Calculated properties

r2SCAN+rVV10 run on Cu3GaTe4 [I-42m] finished: ρ = 6.24 g/cc, formation energy with respect to competing phases = 5 meV per atom, atomization energy per atom = 3.37 eV per atom, total density of states (TDOS) at EF = 0.61 per eV per atom
r2SCAN run on CdGaON [Pca21] finished: r2SCAN-BTE κl ∥ a at 300 K = 12.99 W/m·K, r2SCAN lattice thermal conductivity κL in the b direction at 300 K from the phonon Boltzmann equation = 12.17 W/m·K, lattice thermal conductivity κL in the c direction at 300 K from the phonon BTE with the r2SCAN functional = 16.84 W/m·K, phonon mean-free-path at a normalised accumulated thermal conductivity of 0.5 at 300 K (Peierls–Boltzmann equation, r²SCAN) = 124.3 nm, κL (avg., isotopically pure, 300 K, r2SCAN-BTE) = 14.61 W/m·K, four-phonon contribution to the total scattering rate of heat-carrying phonons at 300 K (BTE, r2SCAN) = 7.3 %
r2SCAN with the gap of HSE06, with independent particles run on ZnInAsSe [R3m] finished: highest principal refractive index n_max (λ → ∞) = 2.93, E0 (Wemple-DiDomenico model) = 3.4 eV
r2SCAN+DMFT at 600 K run on Ca4Ru6O19 [I23] finished: relative change in ρ at one-tenth of the assumed scattering rate = 18 %, paramagnetic DMFT electronic thermal conductivity at 600 K = 5.6 W/m·K
HSE06 run on wurtz-kesterite Li2ZnSnS4 finished: calculated band gap Eg = 3.36 eV; vs experiment: band gap = 2.87 eV (powder, diffuse reflectance)
Meep, on r2SCAN run on Sc3ZrO [P4/mmm] finished: extinction ratio of the wire-grid polarizer at 193 nm = 10.7 dB, transmittance of the wire-grid polarizer at 193 nm = 23 %
AMSET without the carriers' screening of phonons (r2SCAN's bands fitted to HSE06's, with spin-orbit coupling) run on stannite Cu2BeSnS4 finished: fraction of hole scattering due to polar phonons in the pure crystal at 600 K = 97 %, p-type power factor anisotropy at 600 K (AMSET, best-axis peak over worst-axis value at the same doping) = 1.3, (S²σ)_max for hole doping along the highest-PF axis (AMSET, T = 600 K) = 22.3 μW/(cm K²), p-type conductivity at p = 10¹⁹ cm⁻³ and 600 K (AMSET) = 34 S/cm, hole drift mobility μ computed using AMSET at a carrier density of 10¹⁹ cm⁻³ and 600 K = 21 cm2/V·s
r2SCAN run on MgTi3Co4 [R-3m] finished: magnetic moment = 0.25 Bohr magnetons per atom
r2SCAN run on Zr8O3N2 [R-3m] finished: phonon-limited resistivity at 300 K along the most conductive direction (r2SCAN) = 88.55 μΩ·cm, resistivity anisotropy ρ_max/ρ_min (r2SCAN) = 1.60, electron-phonon resistivity at 77 K in the Ziman approximation = 16.46 μΩ·cm, phonon-limited temperature coefficient of resistivity α (r2SCAN, 300 K) = 0.386 % per K, Drude mean free time of electrons at 300 K from the r2SCAN functional = 7.8 fs, unscreened plasma frequency ωp from the r²SCAN functional = 2.31 eV
r2SCAN+D4 run on Bi3TeS2 [P-3m1] finished: shear modulus of elasticity = 17 GPa, Young's modulus = 43 GPa
r2SCAN run on double perovskite Bi2NiMnO6 [P21/c] finished: calculated direct band gap = 1.24 eV
r2SCAN run on β-Ca2SiO4 [P21/c] finished: volume = 12.2 Å³/atom; vs experiment: volume = 12.32 Å³/atom (diffraction)
r2SCAN run on MgHgSi2As4 [I-4] finished: r2SCAN-BTE phonon thermal conductivity at 300 K, maximised over all directions = 3.85 W/m·K, fraction of bulk lattice thermal conductivity retained at a grain size of 50 nm at 300 K (r2SCAN) = 46.6 %
AMSET without the carriers' screening of phonons (r2SCAN's bands fitted to HSE06's, with spin-orbit coupling) run on Li2PdO2 [Immm] finished: fraction of hole scattering due to polar phonons in the pure crystal at 600 K = 97 %, p-type power factor anisotropy at 600 K (AMSET, best-axis peak over worst-axis value at the same doping) = 3.9, (S²σ)_max for hole doping along the highest-PF axis (AMSET, T = 600 K) = 13.4 μW/(cm K²), p-type conductivity at p = 10¹⁹ cm⁻³ and 600 K (AMSET) = 5 S/cm, hole drift mobility μ computed using AMSET at a carrier density of 10¹⁹ cm⁻³ and 600 K = 3 cm2/V·s
r2SCAN+DMFT at 600 K with a fixed double counting, paramagnetic, from the conductivity under 0.5 eV run on ScFe6Ge4 [R-3m] finished: ħω_p (DMFT, σ(ω) integrated from 0 to 0.5 eV) = 3.77 eV
AMSET without the carriers' screening of phonons (r2SCAN's bands fitted to HSE06's, with spin-orbit coupling) run on SnSiO3 [R-3] finished: AMSET carrier mobility at an n-type doping level of 10¹⁹ cm⁻³ and T = 900 K = 3 cm2/V·s